Simulation summary

According to hybrid DFT (HSE06), Na5Ag3F8 (R-3m) has a calculated band gap of 3.8 eV.

At the DFT (r2SCAN) level, Fe(OH)2Cl·H2O (P1) shows a calculated band gap of 2.1 eV.

Experimentally, CuBS2 (I-42d) has an optical gap of 3.61 eV (at an unstated temperature, by diffuse reflectance, on a powder). At the hybrid DFT (HSE06) level, chalcopyrite CuBS2 shows a calculated band gap of 2.8 eV.

At the hybrid DFT (HSE06) level, CaY2HfO6 (R3) shows a calculated band gap of 6.4 eV.

According to DFT-PBE, Re3Al (Pm-3n) has a calculated band gap of 0.0 eV.

According to hybrid DFT (HSE06), Cs2GeF6 (cesium hexafluorogermanate) (Fm-3m) has a calculated band gap of 8.9 eV.

At the hybrid DFT (HSE06) level, Cs4BeP2 (R-3m) shows a calculated band gap of 1.8 eV.

In the lab, CaO (Fm-3m) shows a band gap of 7.0 eV (NaCl type, approximate value). At the hybrid DFT (HSE06) level, rock-salt CaO (Fm-3m) shows a calculated band gap of 5.3 eV.

According to r2SCAN+rVV10, KNaFe2Se4 (I-4) has a calculated band gap of 0.9 eV.

At the hybrid DFT (HSE06) level, Re3SbTe3 (P-1) shows a calculated band gap of 0.4 eV.

According to DD-RSH-CAM with spin-orbit coupling, Rb2SbBrCl4 (Cm) has a calculated band gap of 5.4 eV.

At the hybrid DFT (HSE06) level, Li5BiI2 (P63/mmc) shows a calculated band gap of 2.2 eV.

At the DFT (r2SCAN) level, Li2CdPb (R3m) shows a calculated band gap of 0.0 eV.

According to DFT-PBE, GeP3 (germanium triphosphide) (R-3m) has a calculated band gap of 0.0 eV.

According to optB86b-vdW, BPN2F2 (P2_1) has a calculated band gap of 5.8 eV.

According to hybrid DFT (HSE06), PbZrO3 (PZO) (R3c) has a calculated band gap of 4.0 eV.

At the hybrid DFT (HSE06) level, Cs2AgBaCl6 (Fm-3m) shows a calculated band gap of 0.9 eV.

At the GW (G0W0@HSE06) level, NaLaMgSb2 (P2_1/m) (start: HSE06) shows a calculated band gap of 1.4 eV.

According to DFT (r2SCAN), TaC (tantalum carbide) (P6_3/mmc) has a calculated band gap of 0.0 eV.

At the evGW0 level, LiBaSF (P4/nmm) shows a calculated band gap of 6.0 eV.

At the DFT (r2SCAN) level, Mo2O5 (molybdenum pentoxide) (I4_1/amd) shows a calculated band gap of 0.0 eV.

In the lab, MgSnO3 (phase not stated) shows an optical gap of 3.38 eV (film, direct allowed, spray-deposited from 1:1 Mg:Sn solution, annealed at 500 C, Tauc plot). At the PBE0 level, ilmenite-type MgSnO3 (R-3) shows a calculated band gap of 5.3 eV.

According to hybrid DFT (HSE06), Cs3LiSn4 (P-4m2) has a calculated band gap of 0.8 eV.

At the PBE0 level, K2TiF6 (P-3m1) shows a calculated band gap of 8.1 eV.

At the r2SCANh level, Na8Li3Au5O8 (Pm) shows a calculated band gap of 2.9 eV.

According to r2SCAN+rVV10, TlAu3S2 (R-3m) has a calculated band gap of 0.9 eV.

At the hybrid DFT (HSE06) level, NaAgPdBr6 (R3) shows a calculated band gap of 1.4 eV.

According to DFT (r2SCAN), Cu3FeGeS5 (P1) has a calculated band gap of 0.3 eV.

At the DFT (r2SCAN) level, CsCo2S4 (I4/m) shows a calculated band gap of 0.0 eV.

At the hybrid DFT (HSE06) level, K2PtS2 (Immm) shows a calculated band gap of 2.4 eV.

Experiment gives Ag2O (Pn-3m) a band gap of 1.2 eV. At the hybrid DFT (HSE06) level, anti-CdI2-type silver(I) oxide shows a calculated band gap of 0.0 eV.

According to r2SCAN+U+rVV10, NaMnTiI6 (P312) has a calculated band gap of 1.3 eV.